DFT results

HSE06 predicts that monoclinic NaV₃O₈ (space group P2₁/m) has a calculated band gap of 3.02 eV.
r2SCAN+rVV10 gives rhombohedral EuNi₃N₃ (space group R3̄) a calculated band gap of 0.00 eV.
HSE06 predicts that SrFeO2 (space group Cmcm) has a calculated band gap of 3.14 eV.
r2SCANh gives spinel CdGa₂O₄ a calculated band gap of 3.25 eV. When it is measured, the band gap is 3.5 eV (powder, diffuse reflectance).
r2SCAN gives orthorhombic CoNi₂Ge₂ (space group P2₁2₁2₁) a calculated band gap of 0.00 eV.
r2SCAN+rVV10 gives monoclinic MnCuZnP₂ (space group P2₁) a calculated band gap of 0.00 eV.
HSE06 gives monoclinic Cs₂SrCdI₆ (space group P2₁/c) a calculated band gap of 3.43 eV.
r2SCAN gives Ba3La2Sb4 (space group P21/c) a calculated band gap of 0.58 eV.
r2SCAN predicts that orthorhombic Al₃B₂ (space group Cmmm) has a calculated band gap of 0.00 eV.
HSE06 gives tetragonal ordered Cd₀.₅Zn₀.₅Te (space group P4̄m2) a calculated band gap of 1.82 eV.
HSE06 predicts that half-Heusler LiCaAs (space group F-43m) has a calculated band gap of 2.42 eV.
HSE06 predicts that baryte (BaSO₄) has a calculated band gap of 8.13 eV.
r2SCAN+rVV10 gives rhombohedral ordered Mg₀.₅Cd₀.₅Te₀.₅Se₀.₅ (space group R3m) a calculated band gap of 1.50 eV.
r2SCAN+rVV10 gives monoclinic LaCu₃Sb₂ (space group C2/m) a calculated band gap of 0.00 eV.
r2SCAN predicts that Zn3Be2O5 (space group P21) has a calculated band gap of 2.92 eV.
HSE06 predicts that triclinic Mg₆CoFe₁₇O₃₁N (space group P1) has a calculated band gap of 1.99 eV.